Relaxed structures from a DFT study of interstitial Fe in HfSiO4 (I41/amd)

They can include metastable forms and reference structures, such as a clean host or a free molecule. Learned potentials proposed many of the starting structures, and made any amorphous part.

A periodic cell (FeHf16O64Si16, charge -1, net moment 1 μB), relaxed in DD-RSH-CAM with forces of up to 0.13 eV/Å left:
97
Lattice="6.5812 -6.5812 5.9708 6.5812 6.5812 5.9708 -6.5812 -6.5812 5.9708" pbc="T T T"
O 1.149 -1.752 2.653
O -1.263 -1.677 2.689
Si -0.033 -1.647 3.729
Hf 3.295 1.687 3.78
O 3.288 -2.839 4.175
O 3.275 -0.406 4.164
O -0.019 -2.835 4.829
O 0.019 -0.424 4.792
Hf 0.01 -4.916 5.223
Si 3.289 -1.618 5.228
O 4.453 -4.878 5.587
O -2.068 -4.831 5.603
O 4.509 1.652 5.649
O -4.478 -4.972 5.682
O 2.07 -4.918 5.651
O 2.106 1.644 5.697
O 2.089 -1.627 6.306
O 4.499 -1.622 6.297
Si 3.29 -4.918 6.706
Si -3.225 -4.824 6.71
Hf 6.587 -1.667 6.724
Hf -0.002 -1.624 6.705
Si 3.319 1.651 6.74
Hf 6.477 4.846 6.655
O 6.229 -6.099 7.046
O -0.004 -6.109 7.128
O 0.003 -3.706 7.148
O 6.592 -3.712 7.13
O 6.598 2.774 7.098
O 6.6 0.397 7.15
Fe -5.026 -6.562 7.364
O -3.113 -6.057 7.755
O 3.291 -6.121 7.78
O -3.26 -3.654 7.796
O 3.315 -3.718 7.779
O 3.321 0.446 7.812
O 3.304 2.856 7.811
Hf -3.258 -8.268 8.232
Hf 3.283 -8.21 8.203
Si 0.013 -4.916 8.216
Si 6.706 -4.934 8.23
Hf 3.303 -1.642 8.207
Si 6.59 1.614 8.204
O -1.157 -8.186 8.634
O 1.233 -8.213 8.64
O -1.206 -1.625 8.6
O 1.218 -1.646 8.618
O 5.378 -1.639 8.626
O 7.786 -1.64 8.655
O -1.187 -4.918 9.3
O 1.232 -4.932 9.273
O 5.44 -4.93 9.3
O 5.38 1.649 9.27
O 7.785 1.645 9.291
O 7.796 -4.605 9.48
Si 0.028 -8.214 9.709
Hf 3.349 -4.936 9.682
Si -0.001 -1.643 9.674
Si 6.569 -1.624 9.717
Hf 3.298 1.651 9.701
Hf 9.863 1.671 9.686
O 3.253 -9.432 10.138
O 3.295 -7.011 10.113
O 3.336 -2.854 10.086
O 9.889 -2.819 10.13
O 3.308 -0.44 10.129
O 9.842 -0.41 10.116
O -0.03 -2.872 10.719
O -0.012 -0.433 10.727
O 0.006 -9.428 10.773
O 0.024 -7.017 10.787
O 6.514 -2.787 10.832
O 6.566 -0.396 10.765
Hf -0.059 -11.51 11.194
Si 3.285 -8.212 11.191
Hf 0.026 -4.946 11.188
Hf 6.597 -4.883 11.203
Si 3.322 -1.669 11.182
Si 9.817 -1.613 11.191
O 2.103 -4.947 11.59
O 4.502 -4.926 11.609
O 2.109 -1.751 12.223
O 2.088 -8.211 12.276
O 4.498 -8.202 12.252
O 4.515 -1.645 12.261
O 8.609 -1.623 12.254
O 10.985 -1.619 12.278
Si 3.293 -4.945 12.676
Hf 6.558 -1.617 12.705
O 6.594 -6.133 13.115
O 6.591 -3.714 13.126
O 3.292 -6.152 13.746
O 3.281 -3.775 13.775
Hf 3.286 -8.193 14.187
Si 6.594 -4.928 14.186
O 5.377 -4.926 15.25
O 7.796 -4.932 15.263

A periodic cell (FeHf16O64Si16, charge -2), relaxed in DD-RSH-CAM with forces of up to 0.21 eV/Å left:
97
Lattice="6.5812 -6.5812 5.9708 6.5812 6.5812 5.9708 -6.5812 -6.5812 5.9708" pbc="T T T"
O -1.182 -1.62 2.623
O 1.23 -1.628 2.651
Si 0.006 -1.602 3.715
Hf 3.202 1.615 3.657
O 3.306 -2.868 4.176
O 3.275 -0.467 4.214
O -0.007 -2.82 4.786
O 0.045 -0.414 4.802
Hf -0.098 -4.916 5.249
Si 3.297 -1.672 5.262
O -2.213 -4.995 5.642
O 4.468 -4.907 5.61
O 4.504 1.63 5.637
O 2.053 -4.921 5.662
O 2.074 1.575 5.708
O 2.09 -1.684 6.325
O 4.501 -1.663 6.329
Si -3.609 -4.962 6.648
Hf 6.505 4.907 6.647
Si 3.29 -4.921 6.704
Hf 6.59 -1.702 6.734
Hf -0.003 -1.626 6.694
Si 3.311 1.623 6.713
O 6.365 -6.208 6.991
O -0.036 -3.725 7.122
O 6.559 2.829 7.125
O -0.013 -6.129 7.15
O 6.614 -3.751 7.15
O 6.583 0.416 7.152
Fe -4.913 -6.484 7.477
O 3.302 -6.132 7.775
O -3.312 -3.748 7.77
O 3.327 -3.728 7.803
O 3.337 0.425 7.792
O 3.307 2.855 7.766
O -3.028 -6.22 7.937
Hf 3.312 -8.205 8.19
Si -0.003 -4.918 8.223
Hf 3.294 -1.627 8.233
Si 6.586 1.634 8.21
Hf -3.207 -8.259 8.284
Si 6.916 -4.956 8.282
O -1.155 -8.254 8.647
O -1.21 -1.66 8.598
O 1.202 -1.679 8.603
O 5.371 -1.635 8.643
O 1.242 -8.234 8.651
O 7.776 -1.636 8.656
O 5.507 -5.001 9.279
O -1.177 -4.899 9.32
O 1.237 -4.92 9.262
O 5.387 1.666 9.295
O 7.791 1.663 9.278
O 7.757 -4.317 9.59
Si 0.038 -8.24 9.725
Hf 3.385 -4.92 9.677
Si -0.005 -1.667 9.665
Si 6.562 -1.614 9.727
Hf 9.871 1.623 9.712
Hf 3.282 1.723 9.686
O 3.443 -9.32 10.018
O 3.293 -6.965 10.124
O 3.294 -2.823 10.14
O 9.924 -2.849 10.099
O 3.25 -0.414 10.123
O 9.851 -0.447 10.115
O 0.012 -0.459 10.711
O -0.049 -9.43 10.794
O 0.023 -7.027 10.782
O -0.011 -2.86 10.754
O 6.58 -0.379 10.771
O 6.416 -2.731 10.883
Hf 0.063 -11.536 11.244
Si 3.309 -8.198 11.169
Hf -0.008 -4.957 11.181
Hf 6.587 -4.853 11.204
Si 9.838 -1.663 11.17
Si 3.286 -1.602 11.21
O 2.103 -10.943 11.308
O 2.077 -4.921 11.616
O 4.483 -4.918 11.598
O 2.095 -8.223 12.24
O 8.633 -1.656 12.243
O 11.033 -1.667 12.249
O 4.502 -8.214 12.251
O 2.061 -1.613 12.274
O 4.472 -1.626 12.302
Si 3.282 -4.951 12.683
Hf 6.558 -1.619 12.707
O 6.526 -6.155 13.104
O 6.56 -3.725 13.125
O 3.287 -6.167 13.745
O 3.311 -3.757 13.769
Hf 3.284 -8.287 14.161
Si 6.555 -4.955 14.177
O 7.791 -4.999 15.182
O 5.366 -4.946 15.261

A periodic cell (FeHf16O64Si16, charge +2), relaxed in DD-RSH-CAM with forces of up to 0.18 eV/Å left:
97
Lattice="6.5812 -6.5812 5.9708 6.5812 6.5812 5.9708 -6.5812 -6.5812 5.9708" pbc="T T T"
Fe 1.637 0.141 1.488
O -1.2 -1.705 2.641
O 1.232 -1.464 2.637
Si 0.001 -1.608 3.721
Hf 3.349 1.647 3.738
O 3.324 -0.46 4.133
O 3.299 -2.867 4.155
O 0.054 -2.837 4.764
O -0.028 -0.41 4.802
Hf 0.013 -4.934 5.196
Si 3.29 -1.648 5.231
O -2.103 -4.876 5.55
O 2.068 -4.953 5.647
O 4.458 -4.949 5.623
O 2.067 1.63 5.569
O 4.486 1.652 5.627
O -4.592 -5.109 5.986
O 2.079 -1.647 6.294
O 4.492 -1.649 6.303
Si -3.165 -4.89 6.726
Si 3.27 -4.943 6.725
Hf -0.006 -1.655 6.711
Hf 6.57 -1.648 6.718
Si 3.257 1.637 6.674
Hf 6.439 4.828 6.65
O 6.348 -6.174 7.148
O -0.034 -6.147 7.117
O -0.013 -3.741 7.113
O 6.439 -3.731 7.102
O 6.58 0.426 7.115
O 6.61 2.831 7.12
O -3.075 -6.175 7.769
O 3.307 -6.147 7.8
O -3.166 -3.731 7.817
O 3.287 -3.742 7.806
O 3.265 0.44 7.76
O 3.256 2.839 7.759
Hf 3.268 -8.227 8.219
Si 0.003 -4.943 8.193
Si 6.438 -4.89 8.192
Hf 3.277 -1.656 8.204
Si 6.593 1.62 8.191
Hf -3.164 -8.335 8.27
O -1.165 -8.276 8.635
O 1.22 -8.219 8.619
O -1.218 -1.65 8.616
O 5.354 -1.664 8.637
O 7.768 -1.676 8.613
O 1.193 -1.647 8.623
O 7.864 -5.109 8.933
O 5.376 1.642 9.24
O 1.206 -4.952 9.27
O -1.184 -4.947 9.295
O 7.783 1.623 9.281
O 5.377 -4.875 9.369
Hf 3.328 1.639 9.607
Si 0.041 -8.247 9.71
Hf 3.26 -4.936 9.723
Si 6.569 -1.667 9.699
Si -0.017 -1.649 9.688
Hf 9.852 1.607 9.714
O 3.242 -9.466 10.12
O 3.296 -7.039 10.116
O 9.824 -2.871 10.111
O 9.848 -0.46 10.114
O 3.301 -0.41 10.115
O 3.219 -2.837 10.153
O 0.029 -9.452 10.777
O 0.005 -7.041 10.773
O -0.027 -2.867 10.764
O 6.614 -2.884 10.77
O -0.051 -0.46 10.786
O 6.559 -0.459 10.774
Hf -0.075 -11.512 11.178
Si 3.285 -8.248 11.19
Hf 0.004 -4.977 11.173
Si 9.813 -1.666 11.178
Si 3.271 -1.608 11.196
Hf 6.524 -4.945 11.284
O 2.071 -4.957 11.609
O 4.478 -4.938 11.649
O 2.085 -8.258 12.275
O 4.501 -8.245 12.251
O 4.473 -1.705 12.276
O 11.018 -1.695 12.255
O 8.635 -1.637 12.27
O 2.042 -1.464 12.282
Si 3.261 -4.962 12.698
Hf 6.585 -1.646 12.676
O 6.59 -6.143 13.13
O 6.599 -3.742 13.128
O 3.273 -6.156 13.774
O 3.244 -3.749 13.768
Hf 3.285 -8.228 14.165
Si 6.596 -4.943 14.213
O 7.787 -4.952 15.319
O 5.368 -4.931 15.261

A periodic cell (FeHf16O64Si16, charge +2, net moment 4 μB), relaxed in DD-RSH-CAM with forces of up to 0.13 eV/Å left:
97
Lattice="6.5812 -6.5812 5.9708 6.5812 6.5812 5.9708 -6.5812 -6.5812 5.9708" pbc="T T T"
Fe 1.637 0.133 1.488
O -1.21 -1.714 2.644
O 1.214 -1.551 2.642
Si -0.012 -1.637 3.728
Hf 3.357 1.666 3.753
O 3.302 -0.457 4.116
O 3.305 -2.864 4.151
O 0.037 -2.851 4.783
O -0.029 -0.423 4.792
Hf 0.02 -4.941 5.199
Si 3.286 -1.642 5.224
O -2.071 -4.859 5.548
O 2.071 -4.951 5.642
O 4.455 -4.938 5.615
O 2.072 1.627 5.581
O 4.487 1.645 5.632
O -4.537 -5.084 5.896
O 2.076 -1.645 6.288
O 4.49 -1.636 6.294
Si -3.139 -4.862 6.713
Si 3.27 -4.944 6.722
Hf -0.008 -1.657 6.715
Hf 6.572 -1.64 6.715
Si 3.261 1.636 6.687
Hf 6.424 4.813 6.658
O -0.028 -6.149 7.123
O -0.014 -3.74 7.122
O 6.461 -3.716 7.104
O 6.582 0.424 7.115
O 6.593 2.823 7.117
O 6.299 -6.133 7.153
O -3.026 -6.133 7.764
O 3.302 -6.149 7.795
O -3.188 -3.716 7.814
O 3.287 -3.74 7.796
O 3.263 0.436 7.77
O 3.256 2.837 7.769
Hf 3.266 -8.231 8.218
Si 0.003 -4.944 8.195
Si 6.412 -4.862 8.205
Hf 3.281 -1.656 8.202
Si 6.585 1.615 8.194
Hf -3.151 -8.349 8.259
O -1.162 -8.276 8.634
O 1.22 -8.222 8.62
O 5.358 -1.66 8.632
O 7.769 -1.668 8.614
O -1.217 -1.636 8.624
O 1.197 -1.645 8.63
O 7.81 -5.084 9.021
O 5.373 1.632 9.243
O 1.202 -4.951 9.275
O -1.182 -4.937 9.303
O 7.78 1.629 9.276
O 5.343 -4.858 9.37
Hf 3.318 1.635 9.629
Si 0.042 -8.244 9.709
Hf 3.252 -4.941 9.719
Si 6.57 -1.665 9.698
Si -0.013 -1.642 9.694
Hf 9.849 1.607 9.711
O 3.243 -9.463 10.123
O 3.292 -7.04 10.115
O 3.236 -2.851 10.135
O 9.826 -2.866 10.114
O 9.847 -0.455 10.119
O 3.302 -0.423 10.126
O 0.028 -9.447 10.774
O 0.007 -7.036 10.769
O -0.032 -2.864 10.767
O 6.611 -2.882 10.766
O -0.029 -0.456 10.802
O 6.562 -0.458 10.774
Hf -0.083 -11.497 11.165
Si 3.284 -8.246 11.191
Hf 0.005 -4.974 11.177
Si 9.812 -1.662 11.18
Si 3.285 -1.637 11.19
Hf 6.537 -4.946 11.259
O 2.074 -4.952 11.613
O 4.482 -4.949 11.646
O 2.085 -8.249 12.274
O 4.496 -8.24 12.256
O 4.484 -1.714 12.274
O 11.016 -1.694 12.255
O 2.059 -1.551 12.276
O 8.634 -1.64 12.269
Si 3.269 -4.967 12.695
Hf 6.588 -1.649 12.671
O 6.591 -6.145 13.119
O 6.598 -3.744 13.12
O 3.272 -6.158 13.773
O 3.261 -3.758 13.771
Hf 3.282 -8.222 14.173
Si 6.594 -4.945 14.202
O 7.783 -4.954 15.308
O 5.367 -4.936 15.257

A periodic cell (FeHf16O64Si16, charge +2, net moment 2 μB), relaxed in DD-RSH-CAM with forces of up to 0.13 eV/Å left:
97
Lattice="6.5812 -6.5812 5.9708 6.5812 6.5812 5.9708 -6.5812 -6.5812 5.9708" pbc="T T T"
Fe 1.643 0.188 1.499
O 1.217 -1.532 2.64
O -1.207 -1.702 2.655
Si -0.002 -1.623 3.733
Hf 3.355 1.672 3.765
O 3.308 -0.45 4.124
O 3.308 -2.858 4.161
O 0.044 -2.838 4.79
O -0.02 -0.412 4.801
Hf 0.026 -4.928 5.207
Si 3.29 -1.634 5.233
O -2.069 -4.856 5.563
O 4.469 -4.937 5.631
O 2.08 1.64 5.594
O 4.493 1.656 5.643
O 2.08 -4.944 5.654
O -4.545 -5.041 5.911
O 2.082 -1.637 6.301
O 4.495 -1.631 6.303
Si -3.144 -4.852 6.721
Si 3.28 -4.935 6.733
Hf 0 -1.646 6.725
Hf 6.576 -1.63 6.726
Si 3.268 1.644 6.699
Hf 6.446 4.814 6.676
O -0.023 -6.139 7.13
O -0.005 -3.73 7.131
O 6.457 -3.71 7.11
O 6.588 0.431 7.126
O 6.602 2.828 7.128
O 6.358 -6.142 7.173
O -3.071 -6.142 7.764
O 3.309 -6.139 7.808
O -3.171 -3.71 7.828
O 3.292 -3.73 7.807
O 3.273 0.447 7.782
O 3.266 2.847 7.779
Hf 3.271 -8.221 8.232
Si 0.006 -4.935 8.205
Si 6.43 -4.852 8.217
Hf 3.285 -1.646 8.213
Si 6.593 1.621 8.206
Hf -3.159 -8.348 8.263
O -1.164 -8.263 8.641
O 1.222 -8.211 8.627
O 5.364 -1.652 8.643
O 7.778 -1.662 8.624
O -1.209 -1.631 8.637
O 1.203 -1.637 8.638
O 7.831 -5.041 9.027
O -1.183 -4.937 9.307
O 1.207 -4.943 9.284
O 5.378 1.642 9.254
O 7.789 1.634 9.289
O 5.355 -4.855 9.375
Hf 3.323 1.644 9.638
Si 0.042 -8.233 9.716
Hf 3.26 -4.929 9.732
Si 6.577 -1.656 9.708
Si -0.004 -1.634 9.706
Hf 9.857 1.614 9.721
O 3.25 -9.454 10.133
O 3.296 -7.029 10.126
O 9.839 -2.856 10.127
O 3.243 -2.838 10.148
O 3.307 -0.412 10.137
O 9.857 -0.446 10.129
O 0.028 -9.438 10.782
O 0.01 -7.027 10.78
O -0.022 -2.858 10.778
O 6.617 -2.873 10.777
O -0.022 -0.45 10.815
O 6.571 -0.448 10.784
Hf -0.068 -11.49 11.172
Si 3.29 -8.237 11.201
Hf 0.011 -4.968 11.187
Si 9.826 -1.651 11.194
Si 3.288 -1.622 11.204
Hf 6.543 -4.938 11.273
O 2.078 -4.947 11.621
O 4.489 -4.939 11.655
O 2.089 -8.243 12.285
O 4.504 -8.233 12.266
O 4.493 -1.702 12.283
O 11.031 -1.682 12.269
O 8.645 -1.63 12.282
O 2.07 -1.53 12.299
Si 3.275 -4.96 12.703
Hf 6.595 -1.64 12.68
O 6.595 -6.135 13.128
O 6.601 -3.734 13.129
O 3.279 -6.151 13.783
O 3.265 -3.753 13.78
Hf 3.292 -8.211 14.18
Si 6.599 -4.936 14.21
O 5.374 -4.925 15.266
O 7.788 -4.941 15.315

A periodic cell (FeHf16O64Si16, charge +4, net moment 2 μB), relaxed in DD-RSH-CAM:
97
Lattice="6.5812 -6.5812 5.9708 6.5812 6.5812 5.9708 -6.5812 -6.5812 5.9708" pbc="T T T"
O -1.171 -1.687 2.629
O 1.274 -1.363 2.617
Si 0.011 -1.564 3.725
Hf 3.419 1.676 3.79
O 3.351 -0.455 4.147
O 3.32 -2.868 4.189
O 0.1 -2.807 4.742
O -0.006 -0.37 4.804
Hf 0.031 -4.92 5.198
Si 3.306 -1.635 5.259
O -2.116 -4.865 5.54
O 2.071 1.64 5.54
O 4.46 -4.969 5.649
O 4.5 1.673 5.634
O 2.072 -4.943 5.665
O -4.61 -5.186 6.139
O 2.091 -1.631 6.312
O 4.505 -1.639 6.326
Hf 6.348 4.766 6.612
Si -3.109 -4.858 6.746
Si 3.266 -4.93 6.749
Hf 0.007 -1.648 6.722
Hf 6.578 -1.633 6.742
Si 3.251 1.653 6.662
O -0.044 -6.133 7.119
O -0.009 -3.732 7.11
O 6.412 -3.745 7.091
O 6.594 0.43 7.124
O 6.643 2.833 7.126
O 6.431 -6.208 7.157
Fe -4.924 -6.431 7.442
O 3.264 0.459 7.748
O 3.255 2.857 7.743
O -3.139 -6.197 7.77
O 3.332 -6.131 7.824
O 3.3 -3.731 7.834
O -3.121 -3.738 7.851
Hf 3.264 -8.202 8.234
Si 0.025 -4.932 8.192
Si 6.402 -4.877 8.181
Hf 3.278 -1.644 8.214
Si 6.616 1.62 8.198
Hf -3.082 -8.39 8.347
O 1.237 -8.199 8.629
O 7.765 -1.697 8.624
O -1.22 -1.645 8.616
O 1.195 -1.63 8.632
O -1.129 -8.262 8.658
O 5.351 -1.665 8.657
O 7.918 -5.215 8.758
O 5.399 1.662 9.241
O -1.171 -4.969 9.292
O 1.218 -4.943 9.278
O 7.794 1.624 9.296
O 5.421 -4.879 9.397
Hf 3.369 1.667 9.547
Si 0.079 -8.237 9.734
Hf 3.258 -4.919 9.742
Si 6.567 -1.665 9.716
Si -0.021 -1.637 9.685
Hf 9.84 1.593 9.736
O 3.248 -9.459 10.12
O 3.308 -7.027 10.128
O 9.813 -2.867 10.123
O 9.837 -0.456 10.115
O 3.306 -0.364 10.126
O 3.181 -2.801 10.203
O 0.051 -9.447 10.79
O 0.028 -7.037 10.797
O -0.029 -2.867 10.76
O 6.612 -2.883 10.793
O -0.073 -0.455 10.793
O 6.553 -0.45 10.784
Hf -0.126 -11.489 11.147
Si 3.298 -8.241 11.196
Hf 0.03 -4.989 11.178
Si 9.781 -1.655 11.178
Si 3.288 -1.552 11.204
Hf 6.496 -4.922 11.365
O 2.073 -4.955 11.616
O 4.466 -4.916 11.666
O 2.102 -8.274 12.29
O 4.515 -8.241 12.253
O 4.443 -1.68 12.319
O 10.987 -1.681 12.257
O 8.622 -1.616 12.282
O 2.008 -1.303 12.309
Si 3.251 -4.955 12.714
Hf 6.597 -1.623 12.68
O 6.597 -6.126 13.16
O 6.608 -3.726 13.166
O 3.277 -6.145 13.787
O 3.22 -3.741 13.784
Hf 3.29 -8.21 14.17
Si 6.612 -4.93 14.246
O 5.365 -4.908 15.275
O 7.795 -4.943 15.363

A periodic cell (FeHf16O64Si16, charge +4, net moment 4 μB), relaxed in DD-RSH-CAM:
97
Lattice="6.5812 -6.5812 5.9708 6.5812 6.5812 5.9708 -6.5812 -6.5812 5.9708" pbc="T T T"
O -1.178 -1.695 2.632
O 1.25 -1.43 2.632
Si 0.005 -1.593 3.735
Hf 3.413 1.693 3.808
O 3.336 -0.454 4.12
O 3.327 -2.872 4.188
O 0.075 -2.823 4.767
O -0.011 -0.385 4.8
Hf 0.035 -4.925 5.204
Si 3.301 -1.627 5.247
O -2.089 -4.855 5.546
O 2.075 1.639 5.559
O 4.498 1.671 5.643
O 4.48 -4.977 5.654
O 2.084 -4.945 5.662
O -4.593 -5.082 6.012
O 2.088 -1.629 6.303
O 4.503 -1.624 6.314
Hf 6.37 4.74 6.626
Si 3.279 -4.934 6.747
Si -3.144 -4.788 6.694
Hf 0.005 -1.653 6.727
Hf 6.576 -1.624 6.735
Si 3.254 1.65 6.682
O -0.036 -6.138 7.119
O -0.006 -3.733 7.12
O 6.414 -3.726 7.088
O 6.594 0.424 7.126
O 6.635 2.815 7.127
O 6.451 -6.174 7.188
Fe -4.929 -6.413 7.462
O -3.162 -6.16 7.732
O 3.332 -6.134 7.824
O -3.132 -3.723 7.85
O 3.304 -3.731 7.826
O 3.265 0.454 7.763
O 3.26 2.856 7.758
Hf 3.266 -8.209 8.239
Si 0.018 -4.936 8.193
Si 6.405 -4.82 8.209
Hf 3.28 -1.643 8.211
Si 6.608 1.607 8.207
Hf -3.091 -8.427 8.328
O 1.234 -8.201 8.625
O 7.77 -1.693 8.624
O -1.217 -1.636 8.628
O 1.199 -1.631 8.637
O -1.139 -8.255 8.65
O 5.355 -1.666 8.652
O 7.9 -5.137 8.835
O 5.392 1.649 9.247
O -1.184 -4.977 9.287
O 1.209 -4.945 9.282
O 7.794 1.621 9.297
O 5.398 -4.869 9.397
Hf 3.353 1.657 9.574
Si 0.071 -8.228 9.723
Hf 3.25 -4.923 9.738
Si 6.571 -1.666 9.712
Si -0.014 -1.631 9.695
Hf 9.842 1.587 9.74
O 3.251 -9.458 10.127
O 3.303 -7.027 10.128
O 9.824 -2.862 10.133
O 9.842 -0.454 10.122
O 3.31 -0.379 10.134
O 3.197 -2.816 10.19
O 0.042 -9.438 10.779
O 0.025 -7.032 10.79
O -0.033 -2.872 10.761
O 6.618 -2.889 10.782
O -0.051 -0.455 10.814
O 6.56 -0.456 10.785
Hf -0.1 -11.468 11.122
Si 3.295 -8.238 11.2
Hf 0.027 -4.993 11.18
Si 9.794 -1.651 11.188
Si 3.29 -1.576 11.205
Hf 6.502 -4.934 11.351
O 2.07 -4.959 11.618
O 4.467 -4.93 11.664
O 2.097 -8.268 12.289
O 4.51 -8.24 12.26
O 4.455 -1.693 12.316
O 11.003 -1.676 12.263
O 8.631 -1.621 12.286
O 2.031 -1.373 12.315
Si 3.253 -4.972 12.708
Hf 6.601 -1.627 12.674
O 6.589 -6.131 13.147
O 6.596 -3.728 13.151
O 3.274 -6.154 13.789
O 3.226 -3.763 13.785
Hf 3.292 -8.204 14.176
Si 6.602 -4.933 14.227
O 5.364 -4.91 15.268
O 7.788 -4.941 15.334

A periodic cell (FeHf16O64Si16, charge +3, net moment 1 μB), relaxed in DD-RSH-CAM with forces of up to 0.21 eV/Å left:
97
Lattice="6.5812 -6.5812 5.9708 6.5812 6.5812 5.9708 -6.5812 -6.5812 5.9708" pbc="T T T"
Fe 1.643 0.158 1.497
O -1.187 -1.697 2.641
O 1.241 -1.393 2.628
Si 0.004 -1.578 3.729
Hf 3.385 1.669 3.767
O 3.338 -0.451 4.14
O 3.309 -2.862 4.17
O 0.081 -2.816 4.757
O -0.021 -0.384 4.812
Hf 0.028 -4.922 5.201
Si 3.3 -1.636 5.245
O -2.107 -4.868 5.544
O 4.461 -4.956 5.643
O 2.07 1.639 5.559
O 4.496 1.665 5.633
O 2.073 -4.943 5.661
O -4.611 -5.14 6.087
O 2.088 -1.633 6.304
O 4.5 -1.637 6.315
Hf 6.401 4.802 6.636
Si -3.135 -4.868 6.735
Si 3.27 -4.933 6.744
Hf 0.007 -1.646 6.724
Hf 6.575 -1.637 6.736
Si 3.257 1.65 6.671
O -0.037 -6.135 7.121
O -0.009 -3.732 7.113
O 6.412 -3.729 7.105
O 6.591 0.432 7.123
O 6.632 2.837 7.13
O 6.402 -6.183 7.17
O -3.114 -6.183 7.766
O 3.323 -6.135 7.818
O -3.125 -3.729 7.833
O 3.295 -3.731 7.825
O 3.268 0.453 7.757
O 3.26 2.851 7.755
Hf 3.27 -8.211 8.227
Si 0.016 -4.932 8.195
Si 6.422 -4.868 8.203
Hf 3.281 -1.646 8.214
Si 6.61 1.623 8.199
Hf -3.116 -8.36 8.303
O 1.232 -8.204 8.63
O 7.77 -1.683 8.622
O -1.214 -1.638 8.622
O 1.198 -1.634 8.634
O -1.144 -8.265 8.65
O 5.356 -1.657 8.653
O 7.899 -5.14 8.849
O 5.394 1.655 9.244
O -1.175 -4.956 9.295
O 1.213 -4.943 9.279
O 7.793 1.628 9.292
O 5.395 -4.868 9.394
Hf 3.356 1.654 9.575
Si 0.063 -8.238 9.727
Hf 3.26 -4.921 9.736
Si 6.573 -1.661 9.712
Si -0.014 -1.636 9.693
Hf 9.85 1.604 9.733
O 3.248 -9.46 10.124
O 3.304 -7.03 10.126
O 9.823 -2.865 10.121
O 9.847 -0.452 10.121
O 3.307 -0.385 10.127
O 3.205 -2.815 10.182
O 0.045 -9.445 10.789
O 0.021 -7.034 10.789
O -0.022 -2.862 10.768
O 6.62 -2.879 10.785
O -0.051 -0.451 10.798
O 6.563 -0.449 10.783
Hf -0.101 -11.493 11.174
Si 3.294 -8.242 11.198
Hf 0.016 -4.977 11.178
Si 9.805 -1.656 11.182
Si 3.283 -1.578 11.211
Hf 6.511 -4.926 11.334
O 2.074 -4.954 11.616
O 4.473 -4.927 11.665
O 2.098 -8.264 12.288
O 4.511 -8.238 12.257
O 4.473 -1.697 12.3
O 11.011 -1.684 12.258
O 8.636 -1.623 12.279
O 2.044 -1.392 12.309
Si 3.257 -4.958 12.711
Hf 6.598 -1.63 12.68
O 6.598 -6.127 13.153
O 6.607 -3.731 13.155
O 3.277 -6.149 13.786
O 3.235 -3.744 13.78
Hf 3.292 -8.218 14.176
Si 6.61 -4.932 14.239
O 5.371 -4.915 15.277
O 7.797 -4.941 15.352

A periodic cell (FeHf16O64Si16, charge +3, net moment 3 μB), relaxed in DD-RSH-CAM with forces of up to 0.14 eV/Å left:
97
Lattice="6.5812 -6.5812 5.9708 6.5812 6.5812 5.9708 -6.5812 -6.5812 5.9708" pbc="T T T"
Fe 1.635 0.211 1.494
O -1.194 -1.713 2.634
O 1.233 -1.463 2.628
Si -0.001 -1.61 3.723
Hf 3.374 1.673 3.777
O 3.319 -0.456 4.117
O 3.307 -2.872 4.158
O 0.062 -2.837 4.764
O -0.026 -0.405 4.794
Hf 0.029 -4.937 5.195
Si 3.291 -1.641 5.227
O -2.088 -4.874 5.542
O 2.075 -4.954 5.646
O 4.467 -4.971 5.635
O 2.068 1.63 5.564
O 4.489 1.654 5.63
O -4.585 -5.098 5.993
O 2.08 -1.641 6.29
O 4.492 -1.639 6.298
Hf 6.415 4.78 6.641
Si 3.27 -4.945 6.731
Si -3.137 -4.844 6.707
Hf -0.002 -1.66 6.717
Hf 6.568 -1.639 6.72
Si 3.254 1.639 6.675
O -0.04 -6.146 7.112
O -0.015 -3.742 7.112
O 6.418 -3.733 7.088
O 6.585 0.42 7.113
O 6.619 2.817 7.118
O 6.418 -6.183 7.185
O -3.146 -6.182 7.733
O 3.314 -6.146 7.806
O -3.145 -3.733 7.829
O 3.288 -3.741 7.806
O 3.264 0.441 7.757
O 3.258 2.84 7.756
Hf 3.265 -8.224 8.219
Si 0.004 -4.945 8.188
Si 6.407 -4.844 8.208
Hf 3.275 -1.659 8.202
Si 6.599 1.607 8.193
Hf -3.14 -8.385 8.276
O -1.16 -8.266 8.633
O 1.22 -8.217 8.616
O 5.353 -1.668 8.637
O 7.766 -1.69 8.612
O -1.22 -1.64 8.62
O 1.193 -1.641 8.627
O 7.859 -5.102 8.915
O 5.384 1.637 9.238
O -1.193 -4.971 9.283
O 1.198 -4.954 9.273
O 7.787 1.618 9.282
O 5.362 -4.874 9.377
Hf 3.341 1.638 9.583
Si 0.047 -8.24 9.707
Hf 3.245 -4.935 9.722
Si 6.568 -1.672 9.699
Si -0.018 -1.641 9.69
Hf 9.845 1.595 9.721
O 3.243 -9.472 10.12
O 3.295 -7.043 10.115
O 9.826 -2.869 10.12
O 9.844 -0.459 10.114
O 3.299 -0.404 10.124
O 3.208 -2.836 10.158
O 0.029 -9.449 10.769
O 0.011 -7.04 10.775
O -0.032 -2.871 10.76
O 6.612 -2.893 10.767
O -0.045 -0.456 10.799
O 6.56 -0.462 10.773
Hf -0.1 -11.49 11.14
Si 3.286 -8.252 11.189
Hf 0.009 -4.985 11.169
Si 9.809 -1.66 11.181
Si 3.273 -1.608 11.197
Hf 6.512 -4.943 11.306
O 2.068 -4.964 11.607
O 4.469 -4.946 11.651
O 2.088 -8.27 12.277
O 4.5 -8.249 12.252
O 4.468 -1.713 12.285
O 11.016 -1.685 12.255
O 8.635 -1.636 12.272
O 2.039 -1.456 12.294
Si 3.255 -4.975 12.696
Hf 6.591 -1.643 12.666
O 6.589 -6.14 13.131
O 6.596 -3.742 13.132
O 3.269 -6.162 13.776
O 3.235 -3.766 13.77
Hf 3.285 -8.221 14.171
Si 6.599 -4.943 14.213
O 5.365 -4.927 15.259
O 7.785 -4.95 15.323
